Computed values

## europium dibromide (Pnnm)
r2SCAN results
formation enthalpy: -2.29 eV atom⁻¹
measured: EuBr2 (tetragonal, P4/n): formation enthalpy = -745 kJ/mol

## TiNbO4 (Cmmm)
PBEsol results
calculated Eg: 0.00 eV

## K3Ca2BiO6 (C2/m)
r2SCAN results
elastic shear modulus: 45 GPa
Young modulus: 112 GPa

## (11-1)-oriented ordered ZnSiAs1.5P0.5 surface (C2)
r²SCAN+rVV10 results
surface energy: 0.96 J/m²

## Ta3O7F (Cmmm)
r²SCAN+D4 results
calculated density: 8.47 g/cm3
energy above the convex hull of competing phases: -7 meV per atom

## ordered CdSe0.25S0.75 (Pmn2_1)
r2SCAN results
a-axis lattice thermal conductivity at 300 K (r2SCAN, phonon BTE): 7.63 W/(m K)
κ_lat,b (300 K, BTE, r2SCAN): 8.05 W/(m K)
lattice thermal conductivity along the c axis at 300 K (BTE, r2SCAN): 8.89 W/(m K)
phonon mean free path at 50% cumulative lattice thermal conductivity at 300 K (BTE, r2SCAN): 251.5 nm
direction-averaged phonon thermal conductivity of the isotopically pure crystal at 300 K from the Boltzmann transport equation with r2SCAN: 8.36 W/(m K)
four-phonon scattering fraction for heat-carrying modes at 300 K from the Boltzmann transport equation with r2SCAN: 30.4 %

## (210)-oriented ordered Ta0.75Nb0.25 surface (Fm-3m)
r²SCAN+rVV10 results
work function Φ: 4.17 eV

## half-Heusler ErNiBi
r2SCAN results
largest eigenvalue of κ_lat (r2SCAN, phonon BTE, T = 300 K): 11.90 W/(m K)

## (102)-oriented ScSbTe surface (Pnma)
r²SCAN+rVV10 results
surface energy: 0.65 J/m²

## bismuth orthotantalate (Pnna), gap: own, wavelength: 365, pitch: 164, height: 292
Meep, on r²SCAN results
metalens zone efficiency at 365 nm: 85 %

## ordered Mg0.2Hg0.4Cd0.4Te (R3m), gap: HSE06, wavelength: 589, thickness: 30
r²SCAN+rVV10 with independent particles and HSE06's gap, where absorption reaches 1 per μm results
E(α = 1 μm⁻¹): 0.83 eV

## TiO(SO4) (Pnma)
HSE06 results
volume per atom: 13.7 Å^3/atom
measured: volume = 12.95 Å³/atom (298 K, diffraction)

## ordered ZnSe0.2S0.8 (I-4)
HSEsol results
volume per atom: 19.9 Å^3/atom

## Cd4Se3S (I-42m)
HSE06 results
calculated Eg: 1.65 eV

## PbSb2O6-type strontium metaantimonate
r2SCAN results
elastic shear modulus: 50 GPa
Young modulus: 130 GPa

## karelianite (vanadium trioxide)
r2SCAN results
compression modulus: 201 GPa
measured: bulk modulus = 197 GPa (powder, synchrotron X-ray diffraction in helium to 18.9 GPa)